formula; symmetry; case; experiment; method; remark; result
Ta7Cr; No. 12; -; -; PET-OMat-S (machine-learned potential); -; formation energy per atom 0.04 eV/atom
BaSrCa2Zn4Ge4; No. 12; -; -; r²SCAN; -; electronic density of states near the Fermi level (within about 0.4 eV) 0.194 states/eV per atom
Cu3PSe4; No. 31; under biaxial strain of -3% in the (001) plane; unstrained Cu3PSe4 (Pmn21): band gap = 1.35 eV (optical band gap); PBE0-1/3; -; computed bandgap 2.48 eV
Sr2AsBr; No. 166; -; -; BEEF-vdW; -; "C13 14.76 GPa; C33 39.09 GPa; C44 15.24 GPa; Hill-averaged Poisson ratio 0.236; polycrystalline longitudinal sound velocity 3.530 km s⁻¹; polycrystalline transverse sound velocity 2.074 km s⁻¹"
Co3RuAg6Cu6; No. 6; uniaxial [100] strain of +0.5%; -; HISS; -; total magnetic moment per atom 0.50 μB/atom
Ru4CuRh3Co6; Pm; -; -; SevenNet-l3i5 (machine-learned potential); -; V/N 12.7 Å³ per atom
V4WC4P; R-3m; -; -; r2SCAN+rVV10; -; formation energy per atom -0.46 eV/atom
BiAlBr6; R-3; -; -; SevenNet-0 (machine-learned potential); -; lowest zone-centre optic mode frequency (negative when imaginary) 45.83 cm^-1
Fe2ZrGa2; I4/mmm; -; -; PBEsol; doubtful; c-axis lattice parameter 11.09 angstrom
Co2Ag3Cu3; No. 38; -; -; EAM (force field); -; compression modulus 126 GPa
alpha-WCl6; -; -; -; mTASK; doubtful; harmonic average of the effective mass of holes over crystal directions 5.105 mₑ
La2MnCo3P4; No. 115; -; -; HSE06; -; "C33 183.1 GPa; C44 115.8 GPa; Hill-averaged Poisson ratio 0.247; polycrystalline longitudinal sound velocity 6.080 km s⁻¹; polycrystalline transverse sound velocity 3.525 km s⁻¹; Debye temperature from elastic constants 473.9 K"